Benchmark for K2Ca4USi4O16 (P-1)

Volume
- calculated, r2SCAN meta-GGA: 14.49 Å³/atom
- expt.: 14.45 Å³/atom (296 K, diffraction)